Calculated properties

| Compound | Case | Functional | Lattice constant a [Å] | Lattice constant c [Å] | Density [g/cm³] | Mean distance to the nearest neighbour [Å] | Shortest distance from Ti to its first shell of neighbours [Å] | Longest distance from Ti to its first shell of neighbours [Å] | observed |
|---|---|---|---|---|---|---|---|---|---|
| 1T-TiSe₂ | pressure: 1 GPa | PBE+D3(BJ) | 3.463 | 5.786 | 5.687 | 2.534 | 2.534 | 2.534 | TiSe2 (P-3m1) at ambient pressure: a = 3.54 Å; TiSe2 (hexagonal, P-3m1) at ambient pressure: density = 5.26 g/cm³ |